1. HfTaC2 (space group R-3m): r²SCAN rms electron velocity at the Fermi level 8.30 10⁵ m/s, unscreened plasma frequency along a 6.31 eV, plasma frequency along the b axis 6.31 eV, c-axis plasma frequency 6.66 eV
2. AlSi4C4N (space group No. 31): r2SCAN+rVV10 formation enthalpy -0.58 eV atom⁻¹
3. Nb6PbSi (space group F4132): r²SCAN B0 166 GPa
4. HgSe (space group C2/c): r2SCAN+D4 B0 17 GPa; vs measured: HgSe (F-43m): bulk modulus 51.66 GPa (ultrasonic elastic constants)